{"formula": "tetragonal AlMgNi6C2", "sg": "P4/mmm, #123", "case": "at 10 GPa", "xc": "AM05", "atomic volume [A^3/atom]": 10.1}
{"formula": "RbLiBi2O6", "sg": "R3", "xc": "HSE06@PBE", "computed energy band gap [eV]": 0.57}
{"formula": "tetragonal ordered Sc0.75Ga0.25N", "sg": "P4/mmm, #123", "xc": "HSEsol", "computed Eg^dir [eV]": 1.233}
{"formula": "trigonal GST147", "case": "-0.5% uniaxial strain along [0001]", "xc": "HSE06@PBE", "remark": "doubtful: the step to a band edge, which was taken from another method's bands, may not hold here", "computed energy band gap [eV]": 0.25, "measured": "GeSb4Te7 (amorphous): optical gap 0.5 eV (film, optical transmission)"}
{"formula": "rhombohedral MoSTe", "sg": "R3m, #160", "xc": "HSE06@PBE", "computed Eg^dir [eV]": 1.831}
{"formula": "monoclinic CdSnSeTe", "sg": "Cm, #8", "case": "on the lattice of SnGeSeTe", "xc": "PBEsol", "mean density of states in a window of roughly ±0.2 eV centred on EF [states/eV per atom]": 0.158}
{"formula": "monoclinic Cu3NaS2", "sg": "C2/m, #12", "xc": "PBEsol", "remark": "doubtful", "c-axis lattice parameter [Å]": 8.034}
{"formula": "tetragonal InSc2YN4", "sg": "I-4m2, #119", "xc": "mBJ", "computed energy band gap [eV]": 1.68}
{"formula": "trigonal NiCoTiSi6", "sg": "P3m1, #156", "xc": "SevenNet-0 (machine-learned potential)", "G_Hill [GPa]": 38.87, "Young's modulus (Voigt–Reuss–Hill average) [GPa]": 107.7, "C11 [GPa]": 203.6, "C12 [GPa]": 138.7, "C13 [GPa]": 121.1, "C33 [GPa]": 239.0}
{"formula": "monoclinic Sn2Cu3Ag3", "sg": "Pm, #6", "case": "+2.4% biaxial strain in the (001) plane", "xc": "r2SCAN", "mean density of states in a window of roughly ±0.2 eV centred on EF [states/eV per atom]": 0.241, "strain energy per atom [meV atom⁻¹]": 4.461, "average in-plane stress (tensile positive) [GPa]": 1.459}
{"formula": "Sn3SSe5", "case": "free-standing 2D crystal, +1% biaxial strain in its plane", "xc": "revPBE", "remark": "doubtful", "electron affinity χ [eV]": 4.90}
{"formula": "trigonal MoTiN2", "sg": "P3m1, #156", "xc": "LDA", "remark": "doubtful: it includes the strain energy of another functional's geometry", "heat of formation [eV atom⁻¹]": -1.33}
{"formula": "orthorhombic AlB3N4", "sg": "Imm2, #44", "case": "at 2 GPa", "xc": "GLLB-SC", "computed energy band gap [eV]": 5.47}
{"formula": "tetragonal SnSi2Ge3", "sg": "I-4m2, #119", "case": "-3% biaxial strain in the (001) plane", "xc": "PET-OMAD-S (machine-learned potential)", "atomic volume [A^3/atom]": 22.7}
{"formula": "monoclinic Ni3PtGeSi3", "sg": "Pm, #6", "xc": "MACE-MPA-0 (machine-learned potential)", "heat of formation [eV atom⁻¹]": -0.48}
{"formula": "Zr3CN", "sg": "R3c", "case": "+2% biaxial strain in the (0001) plane", "xc": "PET-OMat-S (machine-learned potential)", "strain energy per atom [meV atom⁻¹]": 12.24, "average in-plane stress (tensile positive) [GPa]": 6.485}
{"formula": "Pt3Fe", "sg": "P4/mmm", "xc": "r2SCAN", "computed energy band gap [eV]": 0.00}
{"formula": "montroydite (mercury oxide)", "xc": "SevenNet-0 (machine-learned potential)", "remark": "doubtful: it includes the strain energy of another functional's geometry", "heat of formation [eV atom⁻¹]": -0.31, "measured": "formation enthalpy -21.71 kcal/mol (montroydite, red form)"}
{"formula": "hexagonal Cu4MgO5", "sg": "P63mc, #186", "xc": "SevenNet-l3i5 (machine-learned potential)", "remark": "doubtful: it relaxed to a cell whose proportions differ from the given one's by over 8%", "heat of formation [eV atom⁻¹]": -0.84}
{"formula": "ordered W0.5Mo0.5S2", "case": "free-standing 2D crystal, +1.5% uniaxial strain in its plane, at right angles to a shortest lattice vector", "xc": "LDA", "E_vac − E_VBM [eV]": 6.00}
{"formula": "monoclinic ScAlO3 (scandium orthoaluminate)", "sg": "Cm, #8", "case": "+1.5% biaxial strain in the (100) plane, other dimensions held", "xc": "PET-OMat-S+D3(BJ) (machine-learned potential)", "strain energy per atom [meV atom⁻¹]": 5.326, "average in-plane stress (tensile positive) [GPa]": 4.910}
{"formula": "trigonal tellurium", "sg": "P3121, #152", "xc": "PBE+D3(BJ)", "wavenumber of the lowest-lying optical phonon at the Brillouin zone centre (negative if imaginary) [cm^-1]": 80.88}
{"formula": "beta-NiZn", "sg": "Pm-3m", "xc": "PBE", "atomic volume [A^3/atom]": 12.1, "measured": "volume 12.30 Å³/atom (diffraction)"}
{"formula": "hexagonal ordered W0.5Mo0.5SSe", "sg": "P-6m2, #187", "case": "+0.75% uniaxial strain along [1-100]", "xc": "PET-MAD-S 1.6+D3(BJ) (machine-learned potential)", "atomic volume [A^3/atom]": 19.3}